First-principles data

According to WC, NaSb [P4/mmm] (+1% biaxial strain in the (001) plane) has a density of states within about 0.2 eV of the Fermi energy of 0.323 states/eV per atom and a mean Fermi velocity ⟨vF⟩ of 11.51 10⁵ m/s.
At the DFT-PBEsol level, SiO2 [P6222] (-0.75% biaxial strain in the (10-10) plane) shows a volume per atom of 13.7 A^3/atom. Measurements on unstrained SiO2 (P6222) find a volume of 13.23 Å³/atom (diffraction).
At the PET-OMat-S (machine-learned potential) level, RuIrNi2Al5 [Pmm2] shows a volume per atom of 16.0 A^3/atom.
According to DFT-PBE, wurtzite AlAs [P63mc, No. 186] ((0001) plane strained biaxially by +3%) has a lowest Γ-point phonon frequency excluding acoustic modes (imaginary reported as negative) of 71.46 1/cm.
At the SevenNet-l3i5 (machine-learned potential) level, orthorhombic HfPbSi2O8 [Pmmm, No. 47] shows a K0 of 178 GPa.
At the PBE+U level, rhombohedral HgMn4V3O12 [R-3, No. 148] shows a maximum site-projected spin moment of 4.530 Bohr magnetons.
At the DFT-PBE level, monoclinic GeSi2N4 [Pm, No. 6] shows an effective mass of electrons of 0.40 m₀.
According to PBE+D2, hexagonal Cr4AlSnC2 [P-6m2, No. 187] ((0001) plane strained biaxially by -1.2%) has a calculated energy gap of 0.00 eV.
According to optB88-vdW, MgNb2O6 [P-421m] (remark: doubtful: it includes the strain energy of another functional's geometry) has an E_f of -3.04 eV/atom. Experiment gives MgNb2O6 (Pbcn) a formation enthalpy of -2576 kJ/mol (powder, DSC heat of reaction of MgO with Nb2O5).
According to BLYP, orthorhombic W2SO9 [Cmmm, No. 65] (at 3 GPa) has a volume per atom of 13.7 A^3/atom.
At the DFT-PBE level, monoclinic InGaAlN3 [Cm, No. 8] (+1% strain applied along the [100] axis) shows an effective mass of electrons of 0.15 m₀.
At the DFT-PBEsol level, a sheet of GaS (uniaxial Δa/a0 = +1.6% at fixed transverse dimensions, with a the shortest lattice vector) shows an IP of 6.19 eV.
At the DFT-r2SCAN level, NiAs-type PtSb shows a volume per atom of 20.9 A^3/atom. In the lab, it shows a volume of 20.20 Å³/atom (diffraction).
At the DFT-PBE level, a sheet of Hf4SeS7 shows a calculated energy gap of 1.09 eV.
At the MACE-MPA-0 (machine-learned potential) level, rhombohedral Cs6OBr4 [R-3c, No. 167] shows a volume per atom of 45.4 A^3/atom.
At the DFT-PBEsol level, LiCl [P63mc] (-2.4% biaxial strain in the (0001) plane) (remark: without LO-TO splitting) shows a highest optical phonon frequency at Γ of 400 1/cm. In experiments on LiCl (Fm-3m), the highest zone-centre phonon is 201 cm⁻¹ (film, far-infrared transmission).